First-principles data

HSE06@PBE predicts that ordered Si0.5Ge0.5 (P3m1) has a calculated bandgap energy of 1.12 eV. Experimentally, Si0.5Ge0.5 (alloy, amorphous) has an optical gap of 1.45 eV (film, hydrogenated a-Si,Ge:H, about 50 at.% Ge, glow discharge, Tauc plot).

SCAN predicts that Si5C3Ge2 (I-4m2) (-0.8% biaxial strain in the (001) plane) has a calculated bandgap energy of 0.00 eV.

DFT (PBE) predicts that SnFe2V (I4/mmm) (+0.5% biaxial strain in the (100) plane) has a calculated bandgap energy of 0.00 eV.

HSE06 hybrid DFT predicts that InGaPBi (R3m) has a calculated bandgap energy of 0.00 eV.

DFT-LDA gives Sn2SiS4 (P21/c) (+1.5% uniaxial strain along [010]) a calculated bandgap energy of 1.73 eV. In experiments on unstrained Sn2SiS4 (monoclinic, P21/c), the band gap is 2.0 eV.

DFT-LDA predicts that γ-TiCu (P4/nmm) (at 3 GPa) has a calculated bandgap energy of 0.00 eV.

HSE06@PBE predicts that WMoS3Se (P3m1) (-4.5% uniaxial strain along [0001], other dimensions held) has a calculated bandgap energy of 0.93 eV.

PBEsol+U predicts that cubic HfPbO3 (Pm-3m) has a calculated bandgap energy of 2.38 eV. As measured, HfPbO3 (perovskite, Pbam) has a band gap of 3.4 eV (optical measurement).

DFT (PBE) predicts that rock-salt RbH (+0.75% biaxial strain in the (001) plane) has a calculated bandgap energy of 2.92 eV. As measured, unstrained RbH (Fm-3m) has an optical gap of 4.91 eV (at an unstated temperature, by optical transmission).

PBE+D3(BJ) predicts that ordered InSe0.75S0.25 (P3m1) has a calculated bandgap energy of 0.49 eV.

optB86b-vdW predicts that Co2RhIr (Cm) (-1% uniaxial strain along [010]) has a calculated bandgap energy of 0.00 eV.

PBE0@PBE predicts that PHF2 (P212121) has a calculated bandgap energy of 4.93 eV.